Computed values

| formula | space group | system | method | remark | result | experimental value |
|---|---|---|---|---|---|---|
| kotulskite (PdTe) | P63/mmc | -2.25% uniaxial strain along [0001] | PET-OMat-S (machine-learned potential) | - | average volume per atom 21.9 Å3/atom | unstrained PdTe (P63/mmc): volume = 21.17 Å³/atom (diffraction) |
| NbPtAl2 | P4/mmm | - | HISS | - | lowest zone-center optical phonon frequency (negative if imaginary) 100.0 1/cm | - |
| InAlPAs | Cm | - | LDA | - | formation energy -0.38 eV/atom | - |
| stannite-type CZGeS | - | (001) in-plane biaxial strain of -1% | CHGNet 0.3.0 (machine-learned potential) | without LO-TO splitting | highest Γ-point phonon frequency 267 1/cm | - |
| MgSe | R3m | +1% uniaxial strain along [1-100] | PBEsol | - | strain energy 0.339 meV atom⁻¹; uniaxial tensile stress (negative in compression) 0.420 GPa | - |
| Ba4Zn2Bi3P | Cm | - | MACE-MPA-0 (machine-learned potential) | - | average volume per atom 36.1 Å3/atom | - |
| L21 ScCo2Sn | - | - | r²SCAN+SOC | - | magnetic moment per atom 0.29 μB/atom | saturation moment per atom = 0.255 μB (at 4.2 or 5 K) |
| strontium aluminum tantalate (Sr2AlTaO6) | I4/m | - | PBEsol | - | direction-averaged optical dielectric constant 4.384; directionally averaged long-wavelength refractive index 2.094; birefringence Δn (ne − no) -0.001 | - |